Within DFT-PBEsol, tetragonal W4SiC (P4/mcc, No. 124) is found to have an atomic volume of 13.1 Å³/atom.
Within SevenNet-0 (machine-learned potential), monoclinic IrPt4Ni3Si4 (Pm, No. 6) is found to have an atomic volume of 13.2 Å³/atom.
trigonal Ba3Sc2ZrO9 (P-3m1, No. 164) was studied in DFT-PBEsol, where its atomic volume equals 14.4 Å³/atom.
Within DFT (r2SCAN), rhombohedral VFe4AlSi2 (R-3m, No. 166) (R-3m-ordered, unlike-pair fraction 50%) is found to have an atomic volume of 10.7 Å³/atom.
Within r²SCANh, Cu2ZnSnS4 (I-4) is found to have an atomic volume of 19.8 Å³/atom. Experimentally, it has a volume of 20.02 Å³/atom (293 K, diffraction).
Within BEEF-vdW, trigonal Sb4S3Se2Te (P3m1, No. 156) (uniaxial strain ∥ [1-100]: -1.5%) is found to have an atomic volume of 29.0 Å³/atom.
Within DFT-PBEsol, monoclinic Cd4S3Se (Pc, No. 7) is found to have an atomic volume of 25.6 Å³/atom.
tetragonal Ba2Mg4GaSn3 (P-4m2, No. 115) (uniaxial strain ∥ [001]: +1.5%) was studied in DFT-PBEsol, where its atomic volume equals 27.7 Å³/atom.
cubic Fe4PtPd (F-43m, No. 216) was studied in MACE-MPA-0 (machine-learned potential), where its atomic volume equals 13.1 Å³/atom.
orthorhombic ZrTa4Mo (Amm2, No. 38) (under biaxial strain of +1.5% in the (010) plane) was studied in DFT-PBEsol, where its atomic volume equals 18.0 Å³/atom.
cubic Nb3Ru (Pm-3n, No. 223) was studied in DFT-PBEsol, where its atomic volume equals 16.6 Å³/atom.
trigonal Cd3HfRh8 (P3m1, No. 156) was studied in PET-MAD-S 1.6 (machine-learned potential), where its atomic volume equals 16.2 Å³/atom.
Within r²SCAN+rVV10, trigonal TiMoSe2Te2 (P3m1, No. 156) (under biaxial strain of +2.4% in the (0001) plane) is found to have an atomic volume of 24.9 Å³/atom.
monoclinic YCuPbS3 (P21/m, No. 11) was studied in DFT (r2SCAN), where its atomic volume equals 21.7 Å³/atom.
rhombohedral Al7P2As3Bi2 (R3m, No. 160) (under biaxial strain of -0.8% in the (0001) plane) was studied in SG4, where its atomic volume equals 23.9 Å³/atom.
RuNi3 (Pm-3m) was studied in DFT-PBEsol, where its atomic volume equals 11.1 Å³/atom.